We ran r2SCAN+SOC on Sb4S3 (R-3m) (remark: The undoped crystal's own electrons and holes change the coefficient by 10 μV/K or more up to 10²⁰ per cm³ at 300 K, up to 10²¹ at 600 K and up to 10²¹ at 900 K, and the second set's often at heavier doping and lower temperature too. Those values, of which some even have their sign reversed, hang on the overlap, and on giving electrons and holes the same relaxation time. r2SCAN can close a real gap. HSE06 gives these bands no gap) and found that its undoped carriers of each sign (300 K) is 2.5e+20 per cm³, its undoped carriers of each sign (600 K) is 2.6e+20 per cm³ and its undoped carriers of each sign (900 K) is 2.9e+20 per cm³.
When Cd5OS4 (I-4m2) is calculated with HSE06+SOC, the undoped carriers of each sign (900 K) is 1e+15 per cm³.
We ran r2SCAN+rVV10 on K3SbSe3 (P2_13) and found that its mean phonon frequency (K) is 110 cm-1, its mean phonon frequency (Sb) is 122 cm-1 and its mean phonon frequency (Se) is 111 cm-1.
We ran r2SCAN+rVV10 on Ca2SrAs2 (P-3m1) (for T = 300 K) and found that its lattice thermal conductivity is 3.7 W/(m K), its isotopically pure lattice thermal conductivity is 3.7 W/(m K), its lattice thermal conductivity in 100 nm grains is 2.6 W/(m K), its lattice thermal diffusivity is 2.8 mm²/s, its isochoric heat capacity is 1.31 MJ/(m³ K) and its heat capacity weighted anharmonic linewidth percent of frequency is 1.5.
We ran DFT (r2SCAN) on YAg2ScO4 (P-3m1) (at 600 K) and found that its frequency below which heat is carried in 100 nm grains (50%) is 110 cm-1 and its frequency below which heat is carried in 100 nm grains (90%) is 269 cm-1.
When NbTa4 (I4/m) is calculated with PBEsol+SOC, the superconducting gap is 1.5 meV, the gap spread is 22 %, the London penetration depth is 37 nm, the coherence length is 38 nm, the Sommerfeld coefficient with phonon enhancement is 32 mJ/(K² mol of formula units) and the states of both spins at Fermi level is 1.34 per eV per atom.
We ran DFT (r2SCAN) on ilmenite BiNaO3 and found that its volume is 14 Å³/atom. Experimentally, BiNaO3 (R-3) has a volume of 14.31 Å³/atom (diffraction).
When hole-type charge carriers in Zn2P2S6 (C2/m) is calculated with HSE06+SOC, the highest power factor over relaxation time (300 K) is 13 ×10¹⁰ W/(m K² s), the highest power factor over relaxation time (600 K) is 29 ×10¹⁰ W/(m K² s) and the highest power factor over relaxation time (900 K) is 41 ×10¹⁰ W/(m K² s).
When Al2AuAgO4 (P-6m2) (for T = 300 K) is calculated with DFT (r2SCAN), the lattice thermal conductivity is 37 W/(m K), the isotopically pure lattice thermal conductivity is 37 W/(m K), the lattice thermal conductivity in 100 nm grains is 23 W/(m K), the lattice thermal diffusivity is 13 mm²/s, the isochoric heat capacity is 2.75 MJ/(m³ K) and the heat capacity weighted anharmonic linewidth percent of frequency is 0.85.
When CaGeS2 (Pmc2_1) (for T = 600 K) is calculated with DFT (r2SCAN), the median speed (heat carriers along the worst direction) is 1.8 km/s and the median lifetime (heat carriers along the worst direction) is 1.5 ps.
We ran DFT (r2SCAN) on La2O2S (P6_3/mmc) and found that its rms displacement along one axis at 0 K (La) is 0.032 Å, its rms displacement along one axis at 0 K (O) is 0.059 Å and its rms displacement along one axis at 0 K (S) is 0.052 Å.
We ran HSE06+SOC on free carriers (electrons) in CsSbS2 (P2_1/c) and found that its Seebeck coefficient at 900 K (doping 1e+18 per cm³) is -640 μV/K, its Seebeck coefficient at 900 K (doping 1e+19 per cm³) is -441 μV/K, its Seebeck coefficient at 900 K (doping 1e+20 per cm³) is -243 μV/K and its Seebeck coefficient at 900 K (doping 1e+21 per cm³) is -58 μV/K.
We ran DFT (r2SCAN) on Y2Ba2O5 (C2/m) and found that its vibrational free energy (50 K) is 47 meV/atom, its vibrational free energy (100 K) is 44 meV/atom, its vibrational free energy (200 K) is 31 meV/atom, its vibrational free energy (298 K) is 9 meV/atom, its vibrational free energy (600 K) is -100 meV/atom and its vibrational free energy (1000 K) is -303 meV/atom.
When free carriers (electrons) in cubic MoAg2O4 is calculated with HSE06+SOC, the Seebeck coefficient at 300 K (doping 1e+18 per cm³) is -474 μV/K, the Seebeck coefficient at 300 K (doping 1e+19 per cm³) is -280 μV/K, the Seebeck coefficient at 300 K (doping 1e+20 per cm³) is -116 μV/K and the Seebeck coefficient at 300 K (doping 1e+21 per cm³) is -91 μV/K.
When V2Mg2CuO8 (P2_1/c) (for T = 300 K) is calculated with DFT (r2SCAN), the frequency below which heat is carried (50%) is 69 cm-1 and the frequency below which heat is carried (90%) is 212 cm-1.
We ran DFT (r2SCAN) on AlSr2BaO4F (I4/mcm) (for T = 300 K) and found that its lattice thermal conductivity is 3.5 W/(m K), its isotopically pure lattice thermal conductivity is 3.5 W/(m K), its lattice thermal conductivity in 100 nm grains is 2.6 W/(m K), its lattice thermal diffusivity is 1.5 mm²/s, its isochoric heat capacity is 2.30 MJ/(m³ K) and its heat capacity weighted anharmonic linewidth percent of frequency is 2.1.